ZnGeO3 (Pnma) by G₀W₀@r²SCAN -> calculated direct–fundamental quasiparticle gap difference (G₀W₀, electron–hole interaction neglected) 0.00 eV
FeB-type manganese monoboride(102) surface (Pnma) by r2SCAN -> surface formation energy 2.91 J/m^2
GaLaMg(112̄1) surface (P6̄2m) by r2SCAN -> surface formation energy 0.98 J/m^2
Al₄CaO₈Sr (Imm2) by HSE06 -> calculated bandgap energy 6.04 eV
normal spinel zinc orthostannate(310) surface by r2SCAN -> surface formation energy 1.31 J/m^2
MnZr7Mo8O32 (P1) by r²SCAN+U -> average volume per atom 10.7 A^3/atom
Al₂Co₃Sc (P3̄m1) by PBEsol -> modulus of elasticity in shear 107 GPa, modulus of elasticity 265 GPa
Zn2TiO4 (P4322), Zn on Ti's site by r²SCAN, against HSE06's band edges -> acceptor ionisation energy (EA − EV) 1.11 eV, deepest defect level measured from the nearest band edge 1.44 eV
CaSO₄ (calcium sulfate) (I4₁/amd) by r2SCAN -> ε_STH − ε_VBM 2.17 eV, EST (hole) 0.777 eV
Bi₃O₆Y (R3̄) by r2SCAN -> total magnetic moment per atom 0.00 μB per atom
Al₂CoMn(112) surface (I4/mmm) by r2SCAN -> surface formation energy 1.71 J/m^2
RuZn₃ (I4/mmm) by r2SCAN -> average volume per atom 13.5 A^3/atom; vs measured: volume = 13.80 Å³/atom (293 K, diffraction)
cation-ordered wurtzite N₄WZn₃(010) surface, atoms: as cut by r²SCAN+rVV10 -> semilocal IP 5.13 eV, electron affinity (semilocal DFT) 2.16 eV
N₁₀Si₇Sr (Pc) by r²SCAN+rVV10 -> total magnetic moment per atom 0.00 μB per atom
Mo₁₅Se₁₉ (P6₃/m) by r2SCAN -> average volume per atom 23.3 A^3/atom; vs measured: Mo15Se19 (R-3c): volume = 22.53 Å³/atom (diffraction)
BSc₃Tl(110) surface (Pm3̄m) by r2SCAN -> work function 2.90 eV
Ag₂InTe₃ (Cc) by r2SCAN -> E_form -0.23 eV atom⁻¹
AlCa₄Ge₇O₂₈Zr₄ (P1) by r2SCAN -> modulus of elasticity in shear 47 GPa, modulus of elasticity 126 GPa
Na6WN4 (P42/nmc) by r2SCAN -> ρ_calc 3.97 g/cm3, formation energy with respect to competing phases 19 meV atom⁻¹, energy of cohesion 3.49 eV atom⁻¹
Li₂CuO₂ (lithium cuprate) (Immm) by r2SCAN -> ρ_calc 3.75 g/cm3, energy of cohesion 4.10 eV atom⁻¹; vs measured: density = 3.68 g/cm³ (single crystal, X-ray diffraction)
Ag₅Au₄Zn₂(100) surface (P2/m) by the study of adsorption in HSE06+D4 (starting from r²SCAN's structures) -> hydrogen adsorption energy E_ads at the HSE06-D4 level 0.16 eV, chlorine adsorption energy E_ads at the HSE06-D4 level -1.33 eV, ΔE_H* − ΔE_Cl* at the HSE06-D4 level 1.50 eV
La11Ni4Ag9 (Cmmm) by r²SCAN+rVV10 -> bulk modulus K 57 GPa
Mg₁₂Nd(411) surface (I4/mmm) by r2SCAN -> surface formation energy 0.90 J/m^2
Bi₂OSrTi₂ (P4/mmm) by r2SCAN -> bulk modulus K 69 GPa